## Ca2RuPdH6 (Fm-3m, #225)
DFT (r2SCAN) results
formation energy per atom: -0.60 eV/atom

## stannite CZTSe
hybrid DFT (HSE06) results
formation energy per atom: -0.53 eV/atom
measured: Cu2ZnSnSe4 (I-4): formation enthalpy -392 kJ/mol (calorimetry of direct synthesis from the elements)

## W3Tc (Fm-3m, #225)
DFT (r2SCAN) results
formation energy per atom: 0.05 eV/atom

## A15 Nb3Au
DFT (r2SCAN) results
formation energy per atom: -0.13 eV/atom

## strontium peroxide (SrO2) (Pa-3, #205)
DFT (r2SCAN) results
formation energy per atom: -1.99 eV/atom
measured: SrO2 (I4/mmm): formation enthalpy -153.6 kcal/mol (298 K)

## nitrosonium hexafluorophosphate ((NO)(PF6)) (R3, #146)
r2SCAN+rVV10 results
formation energy per atom: -2.13 eV/atom

## Mg2CuAgSb2 (I-4c2, #120)
DFT (r2SCAN) results
formation energy per atom: -0.26 eV/atom

## K3NiH4Br (P4/nmm, #129)
DFT (r2SCAN) results
formation energy per atom: -0.64 eV/atom

## germanium(IV) nitride (Ge3N4) (P-43m, #215)
DFT (r2SCAN) results
formation energy per atom: 0.02 eV/atom
measured: Ge3N4 (phase not stated): formation enthalpy -68.2 kJ/mol (298 K)

## LiLuMg18Se16S4 (P3m1, #156)
DFT (r2SCAN) results
formation energy per atom: -1.52 eV/atom

## ReTcB4 (Pmma, #51)
DFT (r2SCAN) results
formation energy per atom: -0.47 eV/atom

## barium hexafluoroantimonate (BaSb2F12) (P-1, #2)
r2SCAN+rVV10 results
formation energy per atom: -2.94 eV/atom

## Ca2CuNi2V3O12 (C2/c, #15)
r2SCAN+U results
formation energy per atom: -2.31 eV/atom

## BaAl12O19 (P63mc, #186)
DFT (r2SCAN) results
formation energy per atom: -3.31 eV/atom

## CuHgGaGeTe5 (C2)
hybrid DFT (HSE06) results
formation energy per atom: -0.26 eV/atom

## CoAl(BO3)2 (R32, #155)
DFT (r2SCAN) results
formation energy per atom: -2.42 eV/atom